First-principles data

2H-SnS2 | PBE+D3(BJ) | C33 29.44 GPa | C44 11.01 GPa | Voigt-Reuss-Hill Poisson ratio ν_VRH 0.234 [experimental value: C33 39 GPa (2H (also labelled 1T), trigonal berndtite, single crystal, 295 K, rho*v_L^2 from time-domain Brillouin scattering velocity)]
GeSi7 [P-4m2, #115] | DFT-PBEsol | C33 151.2 GPa | C44 71.88 GPa | Voigt-Reuss-Hill Poisson ratio ν_VRH 0.229 | Vickers hardness (empirical model) 9.054 GPa | speed of sound (longitudinal, polycrystalline) 7.902 km s⁻¹ | transverse sound velocity vt of the polycrystalline aggregate 4.683 km s⁻¹
CuLiIBr [R3m, #160] | DFT-PBE | C33 44.47 GPa | C44 6.07 GPa
YScInN3 [P3m1] | DFT-PBEsol | C33 343.5 GPa | C44 89.28 GPa | Voigt-Reuss-Hill Poisson ratio ν_VRH 0.260 | speed of sound (longitudinal, polycrystalline) 7.174 km s⁻¹ | transverse sound velocity vt of the polycrystalline aggregate 4.086 km s⁻¹ | Debye temperature from elastic constants 580.1 K
GaInN2 [R-3m] | DFT-PBE | C33 381.1 GPa | C44 95.57 GPa | Voigt-Reuss-Hill Poisson ratio ν_VRH 0.356 | speed of sound (longitudinal, polycrystalline) 5.727 km s⁻¹ | transverse sound velocity vt of the polycrystalline aggregate 2.704 km s⁻¹ | Debye temperature from elastic constants 402.6 K
TiPbSr2O6 [P4/mmm, #123] | DFT-PBEsol | C33 287.4 GPa | C44 69.07 GPa | Voigt-Reuss-Hill Poisson ratio ν_VRH 0.268 | speed of sound (longitudinal, polycrystalline) 6.332 km s⁻¹ | transverse sound velocity vt of the polycrystalline aggregate 3.563 km s⁻¹ | Debye temperature from elastic constants 496.3 K
wurtzite CdTe [P63mc] | DFT-r2SCAN | C33 70.00 GPa | C44 11.41 GPa | Voigt-Reuss-Hill Poisson ratio ν_VRH 0.348 | speed of sound (longitudinal, polycrystalline) 3.226 km s⁻¹ | transverse sound velocity vt of the polycrystalline aggregate 1.557 km s⁻¹ | Debye temperature from elastic constants 158.8 K [experimental value: CdTe (phase not stated): Debye temperature 158 K (low-temperature limit); CdTe (zincblende, F-43m): Poisson's ratio 0.41, longitudinal speed of sound 3.4 km/s (300 K), transverse speed of sound 1.7 km/s (300 K)]
InTe [P-6m2, #187] | PBE+D3(BJ) | C33 32.53 GPa | C44 11.09 GPa | Voigt-Reuss-Hill Poisson ratio ν_VRH 0.260